DFT results

Zr$_{3}$Si$_{3}$N$_{8}$ (R3), neutral V$_{Si}$, 28-atom supercell, elemental reference states | GGA-PBE (remark: doubtful: it includes the strain energy of another functional's geometry) | formation energy E$_{f}$: 6.31 eV
GaP (gallium phosphide), (110) surface, 11.5-Å-thick slab | GGA-PBE | surface energy: 0.74 J/m² [measured: surface energy = 1.9 J/m² (zinc-blende, (110) face)]
1T-hafnium diselenide, two-dimensional crystal, 5L | LDA (VWN) | calculated min. direct gap: 1.246 eV [measured: bulk HfSe2 (1T, P-3m1): smallest direct gap = 2.02 eV (reflectivity)]
GeSi$_{2}$N$_{4}$ (Pm), S$_{N}$ (site 6 of 8), 1 of 16 replaced | GGA-PBE | lattice constant a: 7.688 Å | b-axis lattice constant: 2.978 Å | c-axis lattice parameter: 8.022 Å | mean distance between the dopant and its 3 nearest neighbours: 2.302 Å | change in average atomic volume: 0.965 %
TiTaSi$_{4}$ (C2), Sb$_{Si}$ (site 1 of 4), 1 of 20 replaced | SevenNet-l3i5 (machine-learned potential) | substitution energy E$_{sub}$: 1.18 eV
CdO (cadmium oxide) (F-43m), (110) surface, 14.6-Å-thick slab | HSE | calculated band gap E$_{g}$: 1.35 eV [measured: bulk CdO (rock-salt, Fm-3m): band gap = 0.8 eV (298 K, indirect)]
RuIr (110) surface (P4/mmm), 7.6-Å-thick slab | GGA-PBE | WF: 5.24 eV
HfNbAl6 (C2/m), (010) surface, 3.9 Å film | PET-MAD-S 1.6 (machine-learned potential) | surface energy: 1.94 J/m²
InGaSe2 (P-6m2), Cd substituting for Ga, 1 in 8 | PBE+D3 (remark: doubtful) | total spin moment per cell: 0.000 μB | maximum local spin moment: 0.000 μB
ordered Na$_{0.5}$Li$_{0.5}$Ta$_{0.5}$Nb$_{0.5}$O$_{3}$ (R3) | GGA-PBEsol | calculated band gap E$_{g}$: 4.22 eV
SnSi$_{2}$Ge$_{3}$ (11-20) surface (P3m1), H-capped slab of thickness 4.1 Å | GGA-PBEsol | IP: 4.95 eV
Co$_{2}$FeSi (110) surface (Fm-3m), 3.9-Å-thick slab | GGA-PBEsol | calculated band gap E$_{g}$: 0.00 eV
CuO (cupric oxide) (P4$_{2}$/mmc), (101) surface, 10.0-Å-thick slab | LDA | surface energy: 0.91 J/m²
WZ indium phosphide | PET-OMAD-S (machine-learned potential) | formation enthalpy: -0.20 eV atom⁻¹ [measured: InP (F-43m): formation enthalpy = -70.2 kJ/mol (give or take 0.023, from red phosphorus, at 298 K, by solution calorimetry in liquid tin)]
WAl12 (Im-3), (001) surface, 7.6 Å film | GGA-PBE | mean NN distance: 2.689 Å | vertical distance between the film's topmost and bottommost nuclei: 6.334 Å | closest atom–atom distance: 2.655 Å
ScAl2N3 (P63mc, no. 186), scandium-site mercury, 1-in-6 replacement | GGA-PBEsol | substitution energy E$_{sub}$: 6.71 eV